1. GeSiO4 in Cmmm: PBE+D3(BJ) calculated minimum vertical band gap 2.603 eV
2. trigonal MgZn3O4 in P3m1, +3% uniaxial strain along [0001]: WC calculated minimum vertical band gap 1.031 eV; vs experimental value: Mg0.25Zn0.75O (alloy, wurtzite, P63mc): band gap 3.8 eV (film, 300 K, optical absorption)
3. rhombohedral LiBiO3 in R-3: GW (G0W0@PBE) calculated minimum vertical band gap 2.365 eV; vs experimental value: LiBiO3 (Pccn): optical gap 1.7 eV (diffuse reflectance)
4. orthorhombic TaNbO5 in Pmm2, +2% biaxial strain in the (100) plane, other dimensions held: HSE06@PBE calculated minimum vertical band gap 4.450 eV
5. cubic NaSr2O6Br in Fm-3m: PBE calculated minimum vertical band gap 0.858 eV
6. tetragonal Hf2SnSiO8 in I-4m2, +1% biaxial strain in the (100) plane: HSE06@PBE calculated minimum vertical band gap 4.947 eV
7. tetragonal Au5HCl4 in I4/mmm, on the lattice of Au5HBr4: rVV10 calculated minimum vertical band gap 0.314 eV
8. Zr2SSe3, sheet: PBE0@PBE calculated minimum vertical band gap 2.144 eV
9. tetragonal GeSc2Se2Te2 in I-4m2, +0.75% uniaxial strain along [100]: PBE calculated minimum vertical band gap 0.354 eV
10. cubic HfO2 in Fm-3m: GW (G0W0@PBE) calculated minimum vertical band gap 5.203 eV; vs experimental value: HfO2 (monoclinic, P21/c): smallest direct gap 5.61 eV (powder, 300 K, diffuse reflectance)
11. PbBr2, sheet, +4.8% biaxial strain in its plane: HSE06@PBE calculated minimum vertical band gap 4.081 eV
12. tetragonal Al4P2AsSb in P-42m: HSE06 calculated minimum vertical band gap 1.196 eV
13. rhombohedral MgZn5O6 in R3, -2% biaxial strain in the (0001) plane: PBE calculated minimum vertical band gap 1.099 eV
14. monoclinic Mg2CdZnO4 in C2/m: HSE06+D3(BJ)-ATM calculated minimum vertical band gap 3.039 eV
15. B3 AgCl, +2% uniaxial strain along [110]: HSE06@PBE calculated minimum vertical band gap 2.712 eV; vs experimental value: unstrained AgCl (Fm-3m): smallest direct gap 5.1 eV (roughly, at an unstated temperature, from the absorption edge)
16. Hg3Zn5S8 in P3m1, +1% biaxial strain in the (0001) plane: PBE calculated minimum vertical band gap 0.514 eV
17. alpha-AlF3 in R-3c: PBE calculated minimum vertical band gap 7.558 eV; vs experimental value: band gap 11.0 eV (approximate value)
18. In3Ga3Se5Te in Cm: HSEsol calculated minimum vertical band gap 1.086 eV
19. tetragonal Si2CGe in I-42d: WC calculated minimum vertical band gap 0.470 eV
20. LiAgF2 in I41/amd: LDA calculated minimum vertical band gap 1.542 eV
21. rhombohedral Mg4Zn3O7 in R3m, -0.5% biaxial strain in the (0001) plane: PBEsol calculated minimum vertical band gap 2.316 eV
22. cubic GaP in F-43m, on the lattice of GaAs: HSE06@PBE calculated minimum vertical band gap 1.637 eV; vs experimental value: unstrained GaP (F-43m): smallest direct gap 2.76 eV (300 K)
23. monoclinic WMoSe4 in Cc: rev-vdW-DF2 calculated minimum vertical band gap 1.060 eV; vs experimental value: WMoSe4 (alloy, P63/mmc): smallest direct gap 1.56 eV (optical absorption at room temperature)
24. tetragonal SrCaTi2O6 in P4/mmm: r2SCAN calculated minimum vertical band gap 2.669 eV
25. alpha-AlH3, +2% uniaxial strain along [0001], other dimensions held: GW (G0W0@PBE) calculated minimum vertical band gap 4.130 eV; vs experimental value: unstrained AlH3 (R-3c): optical gap 3.72 eV (powder, UV-vis diffuse reflectance absorption edge)
26. monoclinic Ge3SiO8 in C2/m, -1.6% uniaxial strain along [001]: rev-vdW-DF2 calculated minimum vertical band gap 2.166 eV
27. trigonal W2SeTe3 in P3m1: r2SCAN calculated minimum vertical band gap 0.900 eV
28. β-Si3N4, at 3 GPa: HSE06@PBE calculated minimum vertical band gap 6.077 eV; vs experimental value: Si3N4 (Fd-3m) at ambient pressure: band gap 5.05 eV
29. Zn2SeTe in R3m, -2.4% biaxial strain in the (0001) plane: PBEsol calculated minimum vertical band gap 0.338 eV; vs experimental value: unstrained ZnSe0.5Te0.5 (alloy, F-43m): band gap 2.12 eV
30. tetragonal PbGeC2 in P-4m2: r2SCAN calculated minimum vertical band gap 0.500 eV
31. trigonal Pb3S2Se in P-3m1: HSE06@PBE calculated minimum vertical band gap 0.603 eV
32. orthorhombic Ba4Ti3O10 in Cmce, -2.25% uniaxial strain along [010]: PBEsol calculated minimum vertical band gap 1.887 eV